Simulation summary

With DFT-PBEsol, we obtain for Nd3Te4 (I-43d) a lattice constant a of 9.385 Å. As measured, Nd3Te4 (I-43d) has a = 9.43 Å (diffraction).
With r²SCAN+rVV10, we obtain for ErBiW<sub>2</sub>O<sub>9</sub> (erbium bismuth tungsten oxide) (No. 62) a lattice constant a of 31.696 Å, a lattice constant b of 5.602 Å and a lattice constant c of 3.922 Å. Experimentally, it has a = 32.112, b = 5.64, c = 3.958 Å (293 K, diffraction, on the paper's own axes).
With vdW-DF-cx, we obtain for Tm2S3 (Ia-3) a lattice constant a of 12.408 Å. When it is measured, a = 12.489 Å (diffraction).
With PBE+D3, we obtain for LiCu<sub>3</sub>TiS<sub>4</sub> (lithium copper titanium sulfide) (No. 215) a lattice constant a of 5.405 Å. Experiment gives it a = 5.506 Å (single crystal, 293 K, single-crystal X-ray diffraction).
With r²SCANh, we obtain for rock-salt KBr (Fm-3m) a lattice constant a of 6.609 Å. In the lab, it shows a = 6.59 Å (298 K).
Calculations on yttrium iron garnet (YIG) with DFT-HSE06 yield a lattice constant a of 12.366 Å. When it is measured, a = 12.38 Å (garnet, 298 K).
Calculations on c-indium sesquioxide with DFT-HSE06 yield a lattice constant a of 10.123 Å. Experimentally, In2O3 (Ia-3) has a = 10.11 Å (cubic).
With SCAN, we obtain for luberoite (Pt<sub>5</sub>Se<sub>4</sub>) a lattice constant a of 6.534 Å, a lattice constant b of 4.639 Å, a lattice constant c of 11.116 Å and a cell angle β of 101.32 degrees. Measurements on it find a = 6.577, b = 4.61, c = 11.122 Å (X-ray diffraction, on the paper's own axes).